Within mTASK, Ba2LaRuO6 (R-3) (+1% uniaxial strain along [11-20]) (remark: not the ground state) is found to have a highest spin magnetic moment among all atomic sites of 2.243 Bohr magnetons. In the lab, unstrained Ba2LaRuO6 (P-1) shows an ordered moment of 1.96 μB (powder, for Ru, neutron diffraction).
tetragonal Zn3CoTe4 (P-42m, #111) was studied in LDA, where its highest spin magnetic moment among all atomic sites equals 2.004 Bohr magnetons.
Within HSE06, rhombohedral FeVF6 (R-3, #148) (+2% biaxial strain parallel to (0001)) is found to have a highest spin magnetic moment among all atomic sites of 4.277 Bohr magnetons.
monoclinic Fe2P2O7 (C2/m, #12) was studied in WC, where its highest spin magnetic moment among all atomic sites equals 3.656 Bohr magnetons.